Simulation summary

Compound, Space group, Functional, Result, experiment
ordered LiAl0.5Ga0.5SeTe, P1, PET-OMAD-S (machine-learned potential), VRH shear modulus G 12.49 GPa; Young's modulus (Voigt–Reuss–Hill average) 33.05 GPa; ν_H 0.323; polycrystalline longitudinal elastic wave velocity v_l 3.373 km/s; transverse acoustic velocity v_T in polycrystalline form 1.726 km/s; θ_D^el 194.5 K, -
S2SnZn, P3m1, PET-MAD-S 1.6+D3(BJ) (machine-learned potential), VRH shear modulus G 19.38 GPa; Young's modulus (Voigt–Reuss–Hill average) 48.65 GPa; C11 88.61 GPa; C12 36.47 GPa; C13 11.63 GPa; C33 38.03 GPa, -
NaScTe2, P6_3/mmc, GGA-PBEsol, VRH shear modulus G 16.68 GPa; Young's modulus (Voigt–Reuss–Hill average) 43.25 GPa; C11 68.09 GPa; C12 21.49 GPa; C13 20.43 GPa, -
copper(II) chloride, P2_1/c, r2SCAN+rVV10, VRH shear modulus G 12.88 GPa; Young's modulus (Voigt–Reuss–Hill average) 32.88 GPa; largest atomic spin magnetic moment 0.574 Bohr magnetons; ν_H 0.277, "CuCl2 (C2/m): ordered moment = 0.5 μB (for Cu, at 2 K, by neutron diffraction, on a powder)"
Ga2Mg6Ni, P-62m, r²SCAN, VRH shear modulus G 30.54 GPa; Young's modulus (Voigt–Reuss–Hill average) 77.21 GPa; C11 106.0 GPa; C12 37.28 GPa; C13 37.38 GPa; C33 66.91 GPa, -
Au2BaSe4Si, I222, MACE-MPA-0 (machine-learned potential), VRH shear modulus G 5.67 GPa; Young's modulus (Voigt–Reuss–Hill average) 15.27 GPa; ν_H 0.346; polycrystalline longitudinal elastic wave velocity v_l 1.961 km/s; transverse acoustic velocity v_T in polycrystalline form 0.952 km/s; θ_D^el 103.6 K, -
Ti2V2C3, R3m, MACE-MPA-0 (machine-learned potential), VRH shear modulus G 42.29 GPa; Young's modulus (Voigt–Reuss–Hill average) 119.3 GPa; C11 404.9 GPa; C12 131.6 GPa; C13 136.5 GPa; C33 393.0 GPa, -
AgCo4Ni3, C2/m, SevenNet-l3i5 (machine-learned potential), VRH shear modulus G 74.68 GPa; Young's modulus (Voigt–Reuss–Hill average) 198.5 GPa; ν_H 0.329; polycrystalline longitudinal elastic wave velocity v_l 5.658 km/s; transverse acoustic velocity v_T in polycrystalline form 2.857 km/s; θ_D^el 419.0 K, -
Au5InS4, P-1, PET-OMat-S (machine-learned potential), VRH shear modulus G 10.82 GPa; Young's modulus (Voigt–Reuss–Hill average) 29.27 GPa; ν_H 0.353; polycrystalline longitudinal elastic wave velocity v_l 2.341 km/s; transverse acoustic velocity v_T in polycrystalline form 1.116 km/s; θ_D^el 130.5 K, -
MoSTe, P63mc, r2SCAN+D3(BJ), VRH shear modulus G 38.96 GPa; Young's modulus (Voigt–Reuss–Hill average) 94.17 GPa; C11 177.3 GPa; C12 41.83 GPa; C13 13.53 GPa, -
AgAsC2Mn4, P-6m2, PET-OMat-S (machine-learned potential), VRH shear modulus G 54.12 GPa; Young's modulus (Voigt–Reuss–Hill average) 145.9 GPa; C11 249.5 GPa; C12 126.9 GPa; C13 120.2 GPa; C33 210.2 GPa, -
Hf4Ni5Y, P4/mmm, PET-OMat-S (machine-learned potential), VRH shear modulus G 37.30 GPa; Young's modulus (Voigt–Reuss–Hill average) 102.0 GPa; C11 170.3 GPa; C12 105.1 GPa; C13 105.2 GPa; C33 177.1 GPa, -